PET-MAD (a learned potential that was trained on r²SCAN), at its own relaxed structure and not DFT's predicts that A15 Nb3Al [Pm-3n] has an atomic volume of 17.5 A^3/atom.
PBE gives Pd2Si [P-62m] an atomic volume of 14.4 A^3/atom. In experiments on Pd2Si (P-62m), the volume is 13.94 Å³/atom (diffraction).
revPBE+D3 gives Ag2In2GeSe6 [Cc] an atomic volume of 25.1 A^3/atom. As measured, it has a volume of 25.76 Å³/atom (diffraction).
PBE0 gives perovskite KMgF3 [Pm-3m] an atomic volume of 12.8 A^3/atom. When it is measured, the volume is 12.70 Å³/atom (diffraction).
vdW-DF2 predicts that tetragonal lanthanum carbide [I4/mmm, tetragonal] has an atomic volume of 18.3 A^3/atom. In the lab, LaC2 (I4/mmm) shows a volume of 16.95 Å³/atom (diffraction).
optB88-vdW predicts that CaTiSiO5 [C2/c] has an atomic volume of 11.6 A^3/atom. In the lab, CaTiSiO5 (C2/c) shows a volume of 11.43 Å³/atom (diffraction).
AM05 predicts that bytízite (Cu3SbSe3) has an atomic volume of 20.1 A^3/atom. Experimentally, it has a volume of 20.70 Å³/atom (diffraction).
PBE predicts that RbAuI3 [C2/m] has an atomic volume of 44.6 A^3/atom. When RbAuI3 (C2/m) is measured, the volume is 40.85 Å³/atom (295 K, diffraction).
RPBE gives YCd4O(BO3)3 [Cm, monoclinic] an atomic volume of 12.8 A^3/atom. In experiments on YCd4O(BO3)3 (Cm), the volume is 11.94 Å³/atom (293 K, diffraction).
r²SCAN+D4 predicts that B2 ScRh [Pm-3m, cubic] has an atomic volume of 16.4 A^3/atom. In experiments on it, the volume is 16.45 Å³/atom (diffraction).
r2SCAN predicts that caesium chromate [Pnma, orthorhombic] has an atomic volume of 21.3 A^3/atom. In experiments on it, the volume is 20.71 Å³/atom (diffraction).
revPBE gives molybdenum(II) iodide [Cmce, orthorhombic] (remark: it relaxed far from the starting structure) an atomic volume of 46.9 A^3/atom. In experiments on MoI2 (Cmce), the volume is 34.64 Å³/atom (diffraction).
PBEsol gives gallium(III) chloride [C2/m, monoclinic] an atomic volume of 31.7 A^3/atom. Measurements on GaCl3 (C2/m) find a volume of 29.31 Å³/atom (diffraction).
r²SCAN0 predicts that tetragonal thallium indium telluride [I4/mcm, tetragonal] has an atomic volume of 33.9 A^3/atom. Experiment gives it a volume of 32.28 Å³/atom (diffraction).
MACE-MPA-0 (a learned potential that was trained on PBE), at its own relaxed structure and not DFT's predicts that aluminum triiodide [P2_1/c, monoclinic] has an atomic volume of 48.4 A^3/atom. As measured, it has a volume of 41.17 Å³/atom (diffraction).
BLYP predicts that GdPt [Pnma, orthorhombic] has an atomic volume of 24.2 A^3/atom. Experiment gives it a volume of 22.25 Å³/atom (diffraction).
BEEF-vdW gives thallium arsenic selenide [R3m, rhombohedral] an atomic volume of 32.8 A^3/atom. As measured, it has a volume of 28.50 Å³/atom (diffraction).
vdW-DF3-opt2 gives Na2ZnGe2S6 [Cc, monoclinic] an atomic volume of 22.9 A^3/atom. Experimentally, it has a volume of 22.68 Å³/atom (293 K, diffraction).
r²SCANh gives beta-strontium carbodiimide an atomic volume of 17.1 A^3/atom. Experiment gives it a volume of 17.12 Å³/atom (293 K, diffraction).
SCAN predicts that Na2Be4(B2O5)(BO3)2 [P1, triclinic] has an atomic volume of 9.5 A^3/atom.
PET-OMATPES (a learned potential that was trained on r²SCAN), at its own relaxed structure and not DFT's gives indium(III) fluoride [R-3c, rhombohedral] an atomic volume of 14.5 A^3/atom. In experiments on it, the volume is 15.19 Å³/atom (diffraction).
MS2 gives vaesite (nickel disulphide) an atomic volume of 15.4 A^3/atom. Experiment gives NiS2 (Pa-3) a volume of 15.32 Å³/atom (295 K, diffraction).
PBE0 predicts that lead hexaferrite [P6_3/mmc, hexagonal] has an atomic volume of 10.8 A^3/atom. Experiment gives PbFe12O19 (P63/mmc) a volume of 10.44 Å³/atom (diffraction).
r²SCAN0 predicts that La10OSe14 [I4_1/acd, tetragonal] has an atomic volume of 26.9 A^3/atom. Experimentally, La10OSe14 (I41/acd) has a volume of 26.70 Å³/atom (293 K, diffraction).